Computed values

Compound; Space group; System; Method; Remark; Aggregate compressional wave velocity VP [km s⁻¹]; Transverse sound velocity vt of the polycrystalline aggregate [km s⁻¹]; Debye temperature ΘD from the average sound velocity [K]; experiment
BiGaSr2O6; Fm-3m; in the Sr2GaTaO6 lattice; DFT-PBEsol; doubtful; 6.501; 3.634; 522.3; -
W; Im-3m; -; GFN1-xTB (tight binding); -; 5.131; 2.799; 360.8; longitudinal speed of sound = 5.17 km/s, transverse speed of sound = 2870 m/s, or 2.87 km/s (bcc), Debye temperature = 315 K (calorimetric, fit at T near theta/2)
InAs; P63/mmc; -; DFT-PBEsol; -; 3.861; 1.887; 222.1; "InAs (F-43m): longitudinal speed of sound = 4.35 km/s, transverse speed of sound = 2.35 km/s; InAs (sphalerite, F-43m): Debye temperature = 249 K"
ZrZnF6; Fm-3m; -; MACE-MPA-0 (machine-learned potential); -; 5.981; 2.990; 387.2; -
Au3La3As4; I-43d; -; MACE-MPA-0 (machine-learned potential); -; 3.418; 1.653; 191.0; -
cubic SnBaO3; Pm-3m; -; SevenNet-l3i5 (machine-learned potential); -; 6.144; 3.622; 487.9; longitudinal speed of sound = 6373 m/s (cubic, ceramic, about 95% dense, ultrasonic pulse-echo), transverse speed of sound = 3.814 km/s (polycrystal, 95% dense, ultrasonic pulse-echo), Debye temperature = 522 K (polycrystal, 95% dense, from elastic constants, ultrasonic pulse-echo sound speeds)
rocksalt ScN; -; -; revTPSS; -; 10.03; 6.234; 906.6; Debye temperature = 721 K
Al4As3Sb; Amm2; -; DFT-PBE; -; 5.411; 3.107; 350.7; -
HfN; Fm-3m; in the TiN lattice; SevenNet-0 (machine-learned potential); -; 5.995; 3.070; 481.5; unstrained HfN (NaCl type, Fm-3m): Debye temperature = 291 K (298 K, diffraction, X-ray Debye-Waller factors)
fluorite-type Sn2Pt; Fm-3m; -; PET-OMat-S (machine-learned potential); -; 3.105; 0.682; 81.16; -
diamond cubic Si; Fd-3m; -; SCC-DFTB (tight binding); -; 8.869; 5.198; 628.6; longitudinal speed of sound = 8.99 km/s (single crystal), transverse speed of sound = 5.34 km/s, Debye temperature = 650 K (diamond, 0 K)
CoNb; Pm-3m; -; PET-OMat-S (machine-learned potential); -; 5.273; 2.300; 315.0; -
InP; P63/mmc; -; DFT-PBE; -; 4.283; 2.053; 246.8; InP (zincblende, F-43m): longitudinal speed of sound = 5.13 km/s (300 K), transverse speed of sound = 3.1 km/s (300 K), Debye temperature = 321 K (300 K)
HfCoSi; F-43m; -; DFT-PBEsol; -; 4.970; 2.307; 309.6; -
A15 Mo3Si; Pm-3n; -; SevenNet-l3i5 (machine-learned potential); -; 6.445; 2.926; 399.1; Debye temperature = 560 K (polycrystal, calorimetric, low-temperature specific heat)
PtW3; Pm-3m; -; MACE-MPA-0 (machine-learned potential); -; 4.670; 2.167; 290.0; -
PbY3C; Pm-3m; -; PET-MAD-S 1.6 (machine-learned potential); -; 4.823; 2.923; 334.8; -
Pd3Ni; Pm-3m; -; EAM (force field); -; 4.760; 2.179; 303.3; -
rocksalt TiN; Fm-3m; -; GFN1-xTB (tight binding); -; 8.187; 4.300; 684.0; longitudinal speed of sound = 9.4 km/s (Brillouin scattering), transverse speed of sound = 5.72 km/s (Brillouin scattering), Debye temperature = 636 K (rock-salt (B1))
Cu; Fm-3m; -; GFN1-xTB (tight binding); -; 3.577; 1.556; 217.1; longitudinal speed of sound = 4560 m/s, transverse speed of sound = 2250 m/s, or 2.25 km/s (polycrystal, ultrasonic), Debye temperature = 343 K (compiled low-temperature limit)
CoMgAl4O8; F-43m; -; PET-OMat-S (machine-learned potential); -; 8.943; 4.952; 768.6; -
Al2PAs; Pm; -; DFT-PBEsol; -; 6.654; 3.721; 442.8; -